(111)-oriented L12 Pt3V surface, 9.0 Å thick film
functional: r2SCAN
D(E) averaged from about 0.2 eV below to about 0.2 eV above EF: 1.038 states/eV per atom
spin polarisation near the Fermi level: 38.69 %
maximum spin magnetic moment on a single atom: 1.780 Bohr magnetons

scheelite-type MoO4Sr, neutral O(i) defect, supercell size: 24 atoms
functional: PBEsol
theoretical largest gap near EF: 3.095 eV
theoretical occupied-unoccupied gap: 3.095 eV

AsGa3Sb2 [I-4m2, #119], neutral As(Sb) defect, 30 atoms per supercell, pure elements as reference
functional: PBEsol
formation energy E_f: -0.36 eV

4H-SZn [P6_3mc, #186], In(Zn) defect (site 1 of 2), 6.25% In doping
functional: PBEsol
remark: doubtful: the moment doesn't fit the electron count, so bands are partly filled on this k-mesh
cell spin magnetic moment: 0.669 Bohr magnetons
maximum spin magnetic moment on a single atom: 0.166 Bohr magnetons

(100)-oriented Pt2SiSn surface [Pmn2_1, #31], 5.4 Å thick film
functional: PBEsol
mean distance to the closest neighbouring atom: 2.449 angstrom
slab thickness between the outermost nuclei: 3.788 angstrom
minimum distance between any two atoms: 2.364 angstrom

α-GeSe, ultrathin sheet, 4-layer
functional: optB88-vdW
theoretical minimum direct band gap: 0.913 eV
experimental value: GeSe (Pnma): smallest direct gap = 1.52 eV (nanostructure, 4 layers, diffuse reflectance)

(100)-oriented NbO4Ti surface [I-4m2, #119], 3.9 Å thick film
functional: PBE
work function Φ: 3.79 eV

HfSeSi [P4/nmm, #129]
functional: r2SCAN
theoretical bandgap: 0.00 eV